Simulation summary

DFT (PBEsol) predicts that SnHf3O8 [Immm] has a lattice constant a of 6.404 Å, a unit-cell parameter b of 6.778 Å, a lattice constant c of 6.818 Å, a mass per unit volume of 8.777 g/cm3, an average nearest-neighbor distance of 2.071 Å and a smallest interatomic separation of 2.067 Å.
rev-vdW-DF2 gives C_N (4-fold site) in AlBN₂ [Cm] (1-in-16 replacement) a lattice constant a of 5.739 Å, a unit-cell parameter b of 2.702 Å, a lattice constant c of 4.879 Å, a mean separation between the doped site and its nearest neighbour (NN) of 1.543 Å and a lattice volume change on a per-atom basis of 1.375 %.
PBE+D3(BJ) predicts that WMoSSe₃ [P3m1] has a lattice constant a of 3.245 Å and a lattice constant c of 12.61 Å.
DFT (PBEsol) predicts that PtAu [P-6m2] has a lattice constant a of 2.778 Å, a lattice constant c of 4.790 Å, a mass per unit volume of 20.33 g/cm3, an average nearest-neighbor distance of 2.778 Å and a smallest interatomic separation of 2.778 Å.
DFT (PBE) gives NaScSTe [R3m] a lattice constant a of 3.975 Å, a lattice constant c of 21.45 Å, a mass per unit volume of 3.863 g/cm3, an average nearest-neighbor distance of 2.781 Å and a smallest interatomic separation of 2.644 Å.
DFT (PBEsol) predicts that Al_Ga (next to 2 P and 2 Sb) in Ga₃PAsSb [Imm2] (1-in-15 replacement) has a lattice constant a of 4.055 Å, a unit-cell parameter b of 4.057 Å, a lattice constant c of 17.24 Å, a ⟨d⟩ from the doped site to its 4 NNs of 2.510 Å and a lattice volume change on a per-atom basis of 0.229 %.
DFT (PBEsol) predicts that P substituting for Si (site 7 of 8) in GeSi2 [P3m1] (3.12% P) has a lattice constant a of 3.905 Å, a lattice constant c of 18.99 Å, a ⟨d⟩ from the doped site to its 4 NNs of 2.364 Å and a lattice volume change on a per-atom basis of -0.465 %.
DFT (PBE) predicts that zinc-blende AlP has a lattice constant a of 5.511 Å, a mass per unit volume of 2.299 g/cm3, an average nearest-neighbor distance of 2.387 Å and a smallest interatomic separation of 2.387 Å. In the lab, it shows a = 5.451 Å (cubic) and a density of 2.4 g/cm³ (cubic, 300 K).
DFT (PBE) gives ordered Ga₀.₂₅Al₀.₇₅N [P3m1] a lattice constant a of 3.150 Å, a lattice constant c of 10.16 Å, a mass per unit volume of 3.931 g/cm3, an average nearest-neighbor distance of 1.914 Å and a smallest interatomic separation of 1.909 Å.
DFT (PBE) predicts that B substituting for C (site 2 of 3) in Ti8C5 [R-3m] (1 in 10) has a lattice constant a of 6.167 Å, a lattice constant c of 14.90 Å, a ⟨d⟩ from the doped site to its 6 NNs of 2.219 Å and a lattice volume change on a per-atom basis of 1.276 %.
DFT (PBEsol) gives Y₂Sc₃Al₂N₇ [R3m] a lattice constant a of 3.171 Å and a lattice constant c of 54.25 Å.
DFT (PBE) gives In_Mg in BaMg₂Bi₂ [P-3m1] (25% In doping, +1.5% biaxial strain in the (0001) plane) a lattice constant a of 4.993 Å, a lattice constant c of 8.229 Å, a ⟨d⟩ from the doped site to its 4 NNs of 3.010 Å and a lattice volume change on a per-atom basis of -0.392 %.
r2SCAN meta-GGA gives Al_Ge (next to 4 Ge) in ordered Ge₀.₇₅Si₀.₂₅ [R3m] (1-in-21 replacement) a lattice constant a of 3.960 Å, a lattice constant c of 19.54 Å, a ⟨d⟩ from the doped site to its 4 NNs of 2.452 Å and a lattice volume change on a per-atom basis of 0.380 %.
rev-vdW-DF2 predicts that Cl_S in WSTe [P-6m2] (1-in-8 replacement) has a lattice constant a of 3.360 Å, a lattice constant c of 13.27 Å, a ⟨d⟩ from the doped site to its 3 NNs of 2.560 Å and a lattice volume change on a per-atom basis of 1.046 %.
PBE+D3(BJ) predicts that ordered Hf₀.₅Zr₀.₅S₂ [C2/m] has a lattice constant a of 13.07 Å, a unit-cell parameter b of 3.616 Å, a lattice constant c of 12.53 Å, a mass per unit volume of 5.088 g/cm3, an average nearest-neighbor distance of 2.541 Å and a conventional-cell β of 118.6 degrees.
rev-vdW-DF2 gives a vanadium-for-Mo substitution in WMoSe₃Te [P3m1] (1-in-4 replacement) a lattice constant a of 3.368 Å, a lattice constant c of 13.18 Å, a ⟨d⟩ from the doped site to its 6 NNs of 2.578 Å and a lattice volume change on a per-atom basis of -0.599 %.
DFT (PBE) predicts that Tl2AgTiF6 [Fm-3m] has a lattice constant a of 9.041 Å, a mass per unit volume of 6.099 g/cm3, an average nearest-neighbor distance of 2.248 Å and an average distance d_avg from Tl to the 12 nearest atoms of 3.214 Å.
DFT (PBEsol) gives Br_S in ordered Ta₂Se₀.₅S₀.₅ [P4mm] (1-in-4 replacement) a lattice constant a of 3.315 Å, a lattice constant c of 10.89 Å, a ⟨d⟩ from the doped site to its 5 NNs of 3.108 Å and a lattice volume change on a per-atom basis of 14.27 %.
DFT-LDA predicts that In_Au in Au [Fm-3m] (3.7% In doping) has a lattice constant a of 4.053 Å, a ⟨d⟩ from the doped site to its 12 NNs of 2.870 Å and a lattice volume change on a per-atom basis of 0.618 %.
DFT (PBE) predicts that Bi substituting for Ge (site 2 of 2) in Ge5SiN8 [I-4] (1 in 10) has a lattice constant a of 6.920 Å, a lattice constant c of 6.988 Å, a ⟨d⟩ from the doped site to its 4 NNs of 2.167 Å and a lattice volume change on a per-atom basis of 4.847 %.
DFT (PBE) predicts that K [Im-3m] has a lattice constant a of 5.239 Å. In the lab, it shows a = 5.33 Å (bcc).
DFT (PBE) gives Cd_Al in InAlO₃ [R32] (12.5% Cd doping) a lattice constant a of 5.279 Å, a lattice constant c of 13.92 Å, a ⟨d⟩ from the doped site to its 6 NNs of 2.271 Å and a lattice volume change on a per-atom basis of 2.965 %.
DFT (PBEsol) gives Hf3ZrO8 [I-42m] a lattice constant a of 5.036 Å and a lattice constant c of 10.29 Å.
DFT (PBEsol) gives Hg substituting for Al in Ni4AlAs3 [P-6m2] (1 in 4) a lattice constant a of 3.610 Å, a lattice constant c of 9.914 Å, a ⟨d⟩ from the doped site to its 6 NNs of 2.550 Å and a lattice volume change on a per-atom basis of 1.586 %.
DFT (PBEsol) gives Sc₂GaN₃ [I4/mmm] a lattice constant a of 3.126 Å, a lattice constant c of 13.15 Å, a mass per unit volume of 5.210 g/cm3, an average nearest-neighbor distance of 2.153 Å and a smallest interatomic separation of 2.148 Å.
PBE+D3(BJ) predicts that Te substituting for Se (site 1 of 3) in nevskite (BiSe) [P-3m1] (1 in 18) has a lattice constant a of 4.225 Å, a lattice constant c of 22.75 Å, a ⟨d⟩ from the doped site to its 3 NNs of 3.057 Å and a lattice volume change on a per-atom basis of 0.939 %.
DFT (PBEsol) gives Ga substituting for Si in zinc-blende SiGe [F-43m] (6.25% Ga) a lattice constant a of 5.565 Å, a ⟨d⟩ from the doped site to its 4 NNs of 2.434 Å and a lattice volume change on a per-atom basis of 0.404 %.
r2SCAN meta-GGA predicts that Hf_Y in hexagonal Laves phase YOs₂ (25% Hf doping) has a lattice constant a of 5.241 Å, a lattice constant c of 8.837 Å, a ⟨d⟩ from the doped site to its 16 NNs of 3.125 Å and a lattice volume change on a per-atom basis of -2.026 %.
DFT (PBE) predicts that Eu_Ba in ordered Ba₀.₅Sr₀.₅ [Pm-3m] (1-in-16 replacement) has a lattice constant a of 4.884 Å, a ⟨d⟩ from the doped site to its 8 NNs of 4.146 Å and a lattice volume change on a per-atom basis of -1.183 %.
DFT-LDA predicts that a slab cut parallel to the (0001) plane of CdSnO₃ (film thickness ~15 Å, plane indexed on the ordered lattice) has a lattice constant a of 5.438 Å, an average nearest-neighbor distance of 2.070 Å and a vertical distance between the top and bottom atoms of 12.85 Å.
DFT (PBE) gives Al_In (next to 3 P and 1 Sb) in In₄P₂AsSb [R3m] (1-in-16 replacement) a lattice constant a of 4.348 Å, a lattice constant c of 42.83 Å, a ⟨d⟩ from the doped site to its 4 NNs of 2.549 Å and a lattice volume change on a per-atom basis of -1.361 %.
DFT (PBE) predicts that orthorhombic Mo₂C has a lattice constant a of 4.751 Å, a unit-cell parameter b of 6.060 Å, a lattice constant c of 5.221 Å, a mass per unit volume of 9.010 g/cm3, an average nearest-neighbor distance of 2.102 Å and a smallest interatomic separation of 2.102 Å. When it is measured, a = 4.737, b = 6.032, c = 5.202 Å (powder XRD, on the paper's own axes) and the density is 9.06 g/cm³ (α, orthorhombic, X-ray density).